compound; space group; method; volume [Å³/atom]; observed
Tl3GaSb4; Cm; r2SCAN+rVV10; 31.3; -
Ti5Mn4Al; P4/mmm; DFT (PBEsol); 13.4; -
BaY2WTe6; P-1; DFT (r2SCAN); 36.6; -
strontium dicarbide; P2; DFT (r2SCAN); 17.1; SrC2 (I4/mmm): volume = 19.09 Å³/atom (diffraction)